Simulation summary

Formula & Space group & Theory & Bulk modulus B [GPa] & experimental value \\
\hline
Sc3Cu & Pnma & r2SCAN+rVV10 & 65 & - \\
Y2RhGa & Fm-3m & r2SCAN+rVV10 & 95 & - \\
Cu4Sn7S16 & R-3m & r2SCAN+rVV10 & 50 & - \\
Zr5TiN6 & C2/m & r²SCAN & 263 & - \\
PrCrTeO6 & P-31c & r2SCAN+rVV10 & 156 & - \\
La4BiTe3 & I4/mmm & r²SCAN & 56 & - \\
Hg3OCl4 & P2_13 & r2SCAN+rVV10 & 28 & - \\
Ca5Mg & P-62m & r²SCAN & 19 & - \\
NaPt3B & P6/mmm & r²SCAN & 173 & - \\
LaPt2Si2 & P4/nmm & r2SCAN+rVV10 & 157 & - \\
Ti3Pd & P4/mmm & r²SCAN & 123 & - \\
Mg2HgSe3 & Cc & r²SCAN & 49 & - \\
ScZr2Sb & P4_2/mmc & r²SCAN & 96 & - \\
ordered GeTe0.25Se0.75 & P3m1 & r2SCAN+rVV10 & 32 & GeTe0.25Se0.75 (alloy, P63mc): bulk modulus 20 GPa (synchrotron powder XRD in a diamond anvil cell) \\
Pd48GaP15 & Cm & r²SCAN & 154 & - \\
Tb3Pt2Si3 & Cmcm & r²SCAN & 112 & - \\
Mg2Ag5Al & Pbam & r²SCAN & 89 & - \\
Sc8C5 & C2/m & r2SCAN+rVV10 & 103 & - \\
Ti2Rh3Cu & P-3m1 & r²SCAN & 214 & - \\
La2Ni3Ge & R-3m & r²SCAN & 104 & - \\
thorium oxytelluride & P4/nmm & r²SCAN & 35 & - \\
palmierite-type Ba3Nb2O8 & - & r²SCAN & 74 & - \\
gadolinium(III) chloride & C2/m & r2SCAN+rVV10 & 12 & - \\
LiIrGa & P6_3/mmc & r²SCAN & 156 & - \\
lithium cuprate & Immm & r2SCAN+U & 100 & - \\
NiCu5 & Cmmm & r²SCAN & 174 & - \\
manganese(II) sulfate & Cmcm & r2SCAN+U & 68 & - \\
PrIr3B2 & P6/mmm & r2SCAN+rVV10 & 263 & - \\
NaTmW2O8 & P2/c & r²SCAN & 102 & - \\
Zr4AlGe7 & I-4m2 & r²SCAN & 118 & - \\
CsAgO & I4/mmm & r²SCAN & 25 & - \\
Ta3Mo & Immm & r²SCAN & 218 & - \\